First-principles data

Ca2ScC3 (calcium scandium carbide) (Immm) was studied in DFT (r2SCAN), where its cell volume per atom equals 16.8 Å^3/atom. Ti3In intermetallic (I4/mmm) (+2% uniaxial strain along [001]) was studied in DFT-LDA, where its lowest zone-centre optic mode frequency (negative when imaginary) equals 125.8 1/cm. Hf2ZrSiO8 (I-42m) was studied in DFT (PBEsol), where its lowest zone-centre optic mode frequency (negative when imaginary) equals 86.66 1/cm. Ag1 Ba2 F1 O2 (R-3m) was studied in DFT (PBEsol), where its lowest zone-centre optic mode frequency (negative when imaginary) equals 43.29 1/cm, its average high-frequency dielectric constant equals 3.753, its κ_l,avg (300 K) equals 1.087 W/mK, its κ_L perpendicular to c at room temperature equals 0.980 W/mK, its lattice thermal conductivity κ_L along c at room temperature equals 1.300 W/mK and its isotopically pure lattice thermal conductivity κ_pure at room temperature, averaged over x, y and z equals 1.088 W/mK. Within PBEsol+D3, Zn2GaAl (C2/m) (remark: doubtful: it includes the strain energy of another functional's geometry) is found to have a ΔE_f of 0.00 eV atom⁻¹. Within DFT (PBEsol), Rb2ScInBr6 (rubidium scandium indium bromide) (R3) (on the lattice of K2ScInBr6) is found to have a lowest zone-centre optic mode frequency (negative when imaginary) of 25.61 1/cm, an average high-frequency dielectric constant of 4.063 and a directionally averaged long-wavelength refractive index of 2.016. beta-Bi2Ti4O11 (-1% biaxial strain in the (001) plane) was studied in DFT (r2SCAN), where its cell volume per atom equals 12.1 Å^3/atom. Measurements on unstrained Bi2Ti4O11 (C2/m) find a volume of 12.24 Å³/atom (diffraction). Y2CN2O2 (P63/mmc) was studied in PET-MAD-S 1.6 (machine-learned potential), where its κ_l,avg (300 K) equals 9.378 W/mK, its κ_L perpendicular to c at room temperature equals 10.48 W/mK, its lattice thermal conductivity κ_L along c at room temperature equals 7.165 W/mK and its isotopically pure lattice thermal conductivity κ_pure at room temperature, averaged over x, y and z equals 9.381 W/mK. SrHfIrAl intermetallic (F-43m) was studied in BEEF-vdW, where its harmonic mean of the directional hole effective masses equals 0.334 m_0, its Voigt–Reuss–Hill shear modulus equals 26.58 GPa, its isotropic Young's modulus in the Voigt–Reuss–Hill (VRH) scheme equals 73.63 GPa, its stiffness matrix element C11 equals 158.0 GPa and its stiffness matrix element C12 equals 81.53 GPa. Within r2SCAN+rVV10, Hf2AgNi3Al2 (P-4m2) is found to have a density of states within about 0.2 eV of the Fermi energy of 0.597 states/eV per atom. C2 Cr2 N1 Ta1 (Amm2) was studied in DFT (r2SCAN), where its cell volume per atom equals 9.2 Å^3/atom. LuCuO2 (P63/mmc) was studied in DFT (PBEsol), where its total (electronic + ionic) dielectric constant equals 11.3. MgHfZnGa intermetallic (Pmmm) (+1.5% biaxial strain in the (010) plane) was studied in mBEEF, where its cell volume per atom equals 17.5 Å^3/atom. Within DFT (PBEsol), Ti2WAl (Fm-3m) is found to have a λ_e-ph of 0.432 and an average distance an electron travels between collisions at room temperature of 3.628 nm. La3LuS6 (lanthanum lutetium sulfide) (P3m1) was studied in DFT (r2SCAN), where its ΔE_f equals -2.39 eV atom⁻¹. Within r2SCAN+rVV10, I1 Sb1 Te1 (P3m1) is found to have a computed band gap E_g of 1.01 eV. As measured, I1 Sb1 Te1 (phase not stated) has an optical gap of 1.25 eV (along c, light polarised E parallel to c).